Calculated properties

## CuSe in F-43m, no. 216
PBEsol+D3(BJ) results
remark: doubtful: it includes the strain energy of another functional's geometry
ΔE relative to Cmcm: 24.42 meV/atom

## marcasite-type RuSb<sub>2</sub>, biaxially strained by -2% in the (001) plane
B3LYP results
calculated band-gap energy: 0.99 eV
experimental value: unstrained RuSb2 (orthorhombic marcasite-type, Pnnm): band gap 0.29 eV (single crystal, electrical resistivity)

## Al in Fm-3m
PBE results
density of states within about 0.2 eV of the Fermi energy: 0.390 states/eV per atom
average Fermi velocity: 15.01 10⁵ m/s
shear modulus (VRH average): 36.56 GPa
VRH Young's modulus: 96.02 GPa
elastic stiffness c11: 128.6 GPa
elastic stiffness c12: 64.24 GPa
experimental value: shear modulus 25 GPa (approximate), Young's modulus 71 GPa (face-centered cubic), C11 106.8 GPa (single crystal, 298 K, adiabatic), C12 61.3 GPa (cubic, single crystal, 298 K)

## SeV in Cmcm, no. 63
PBEsol results
largest local magnetic moment (spin contribution): 1.955 μ_B